r²SCAN gives the (001) surface of Fe₃Al₄Ge (space group P4/nmm) a surface energy per unit area of 1.35 J m⁻². PET-MAD, harmonic, on a structure that the potential relaxed and DFT didn't gives Ir₂VO₇ (space group P2₁/c) a lowest Γ-point optical phonon frequency from a machine-learned potential (negative if imaginary) of 44 1/cm, a highest Γ-point phonon frequency without LO-TO splitting (machine-learning potential) of 866 1/cm, a lowest vibrational wavenumber among modes that double the unit cell (machine-learned force field, negative when imaginary) of 24 1/cm, a largest imaginary phonon frequency from a machine-learning potential (given as negative, 0 if none) of 0 1/cm, a phonon ω_max (MLIP) of 886 1/cm and an average phonon frequency from a machine-learning interatomic potential of 407 1/cm. r²SCAN+U gives Sr₄NiO₅ (space group C2/m) a net magnetic moment μ of 0.00 Bohr magnetons per atom. r²SCAN predicts that Ce₂H₄Se (space group R3̄m) has a ΔEf of -1.09 eV atom⁻¹. r²SCAN+U+rVV10 gives LaVF₇ (space group P1̄) a mean atomic volume of 13.6 Å^3/atom. r²SCAN+U gives CeMnCl3F3 (space group Cc) a mean atomic volume of 22.5 Å^3/atom. r²SCAN+rVV10 predicts that Li3As (space group P63/mmc) has a mean atomic volume of 15.8 Å^3/atom. In experiments on it, the volume is 16.27 Å³/atom (diffraction). PBEsol+DMFT at 600 K with a fixed double counting predicts that Tm₅ZrMnCo₉Si₂ (space group P3m1) (double counting: fixed, bands: pbesol, kelvin: 600) (remark: 4f levels left out) has a magnetic-ion character at the poorer band edge in DMFT, set to 0 if gapless or if a wide band determines the gap of 0.00 %. r²SCAN predicts that TiO2 (space group P21/c) has a B0 of 226 GPa. In experiments on TiO2 (rutile, P42/mnm), the bulk modulus is 215.5 GPa (adiabatic, ultrasonic). HSE06 gives Mn₂GeWO₆ (space group P1̄) a calculated minimum direct band gap of 1.55 eV, a crystal density of 7.02 g/cm³ and an energy relative to competing phases of 139 meV per atom. r²SCAN+rVV10 predicts that Zn2AuSbO6 (space group I212121) has a crystal density of 7.70 g/cm³, an energy relative to competing phases of 97 meV per atom and a cohesion energy of 3.92 eV atom⁻¹. HSE06 predicts that GeS₂ (space group C2) has a mean atomic volume of 48.8 Å^3/atom. In the lab, GeS2 (I-42d) shows a volume of 22.88 Å³/atom (diffraction). r²SCAN+rVV10 predicts that PtV₂Te₃ (space group P3m1) has a ΔEf of -0.38 eV atom⁻¹. r²SCAN gives the (11-20) surface of AcCrGe3 (space group P63/mmc) a surface energy per unit area of 0.90 J m⁻². r²SCAN gives CsK6NaGe6Si2 (space group Pa-3) a net magnetic moment μ of 0.00 Bohr magnetons per atom. r²SCAN+rVV10 predicts that Hf2S5 (space group P42/nmc) has a ΔEf of -1.28 eV atom⁻¹. r²SCAN predicts that SrAgAl (space group Ima2) has a mean atomic volume of 25.3 Å^3/atom. r²SCAN predicts that Mg₃W₇N₁₂ (space group R3̄) has a ΔEf of -0.84 eV atom⁻¹. r²SCAN predicts that CoInSn₂ (space group P2₁/m) has a ΔEf of 0.05 eV atom⁻¹. r²SCAN+U predicts that BaV₂O₅(OH) (space group Pm) has a net magnetic moment μ of 0.10 Bohr magnetons per atom. r²SCAN predicts that YAl(BO₃)₂ (space group R3̄) has a ΔEf of -3.16 eV atom⁻¹. PBEsol predicts that Cr₂CAs (space group P6₃/mmc) (remark: the magnetic order is undecided) has a net magnetic moment μ of 0.25 Bohr magnetons per atom. r²SCAN gives Ni₉Ge (space group P4/mmm) a shear modulus of 93 GPa and a modulus of elasticity of 244 GPa. r²SCAN+U predicts that Cu₂BeO₃ (space group Cmc2₁) has a net magnetic moment μ of 0.00 Bohr magnetons per atom.